epsilon-dititanium nitride by GGA-PBE → energy of formation -1.3 eV/atom; vs expt.: formation enthalpy = -397.4 kJ/mol (handbook value quoted as experimental)
ZrTiN2 (space group P-6m2) by GGA-PBEsol → energy of formation -1.8 eV/atom
HfZrW2N4 (space group P-3m1), 1 + 1 superlattice by SevenNet-0 (machine-learned potential) → energy of formation -0.8 eV/atom
Sn2Pb2Se2TeS (space group P4/mmm), 1 + 1 superlattice by r²SCAN → energy of formation -0.5 eV/atom